We ran r2SCAN on tetragonal NaSc2Nb4Co (space group #129) and found that its E_f is 0.0 eV/atom.
When tetragonal niobium-tin (space group #123) is calculated with r2SCAN, the shear modulus G is 39 GPa and the Young modulus is 108 GPa. Measurements on Nb3Sn (phase not stated) find a Young's modulus of 130 GPa (polycrystal, 4.2 K, filaments in bronze-matrix conductor, separated from composite curve, composite stress-strain curve).
We ran r2SCAN on tetragonal MoBe2 (space group #139) and found that its E_f is 0.0 eV/atom.
We ran r2SCAN on monoclinic K3Bi2V3O12 (space group #15) and found that its K0 is 42 GPa.
When the (112) surface plane of tetragonal ZrCuGe2 (space group #129) is calculated with r2SCAN, the E_vac − EF is 4.5 eV.
We ran HSE06 on Cu2MgSiS4 (space group I-4) and found that its V/N is 19 Å^3/atom. Experimentally, Cu2MgSiS4 (Pmn21) has a volume of 18.83 Å³/atom (293 K, diffraction).
When triclinic Na10H(CH3)(CN2)4 (space group #2) is calculated with r2SCAN+rVV10, the V/N is 12 Å^3/atom.
When Cs3Al3Sb4 (space group P21/c) is calculated with r2SCAN, the E_f is -0.5 eV/atom.
When MoGeSi (space group Pnma) is calculated with r2SCAN, the shear modulus G is 140 GPa and the Young modulus is 336 GPa.
We ran HSE06 on cubic Yb3Al2Si3O12 (space group #230) and found that its calculated band-gap energy is 1.9 eV.
When tetragonal CsKAl6O4N4 (space group #113) is calculated with HSE06, the calculated band-gap energy is 3.3 eV.
When triclinic CuIr7O17 (space group #2) is calculated with r2SCAN, the mass per unit volume is 10.59 g/cc, the formation energy ΔEcp relative to the most competing phases is 50 meV/atom, the cohesive energy per atom is 4.91 eV/atom and the N(EF) is 0.46 per eV per atom.
We ran r2SCAN+rVV10 on the (010) surface of CdSnSbP (space group Cc) and found that its surface formation energy is 0.7 J m-2.
We ran r2SCAN on cubic titanium monosilicide (space group #198) and found that its V/N is 15 Å^3/atom.
We ran HSE06 on KBaSrYTi4O12 (space group Amm2) and found that its calculated band-gap energy is 3.9 eV.
We ran r2SCAN on Ni8PdPt3Ir4O32 (space group Pmm2) and found that its K0 is 213 GPa.
When monoclinic Lu11AgTa4O28 (space group #5) is calculated with r2SCANh, the calculated band gap including spin-orbit coupling is 1.52 eV, the mass per unit volume is 9.51 g/cc and the formation energy ΔEcp relative to the most competing phases is 47 meV/atom.
When orthorhombic BaPd3Si (space group #74) is calculated with r2SCAN, the shear modulus G is 27 GPa and the Young modulus is 74 GPa.
We ran r2SCAN+rVV10 on orthorhombic YZrGe2 (space group #31) and found that its calculated band-gap energy is 0.0 eV.
When rhombohedral Ca16Y31AlO64 (space group #166) is calculated with r2SCAN, the E_f is -3.6 eV/atom.
We ran r2SCAN on rhombohedral Sc3O2Se2 (space group #166) and found that its shear modulus G is 66 GPa and its Young modulus is 166 GPa.
We ran PBEsol on TbMoSi (space group Pmmn) (remark: 4f moments left out) and found that its net magnetic moment μ is 0.0 Bohr magnetons per atom.
When the (101) surface plane of orthorhombic Zr36Ni11PbN12 (space group #25) (spin polarization neglected) is calculated with r2SCAN, the surface formation energy is 1.7 J m-2.
When tetragonal ThPt5Si (space group #123) is calculated with r2SCAN, the K0 is 201 GPa.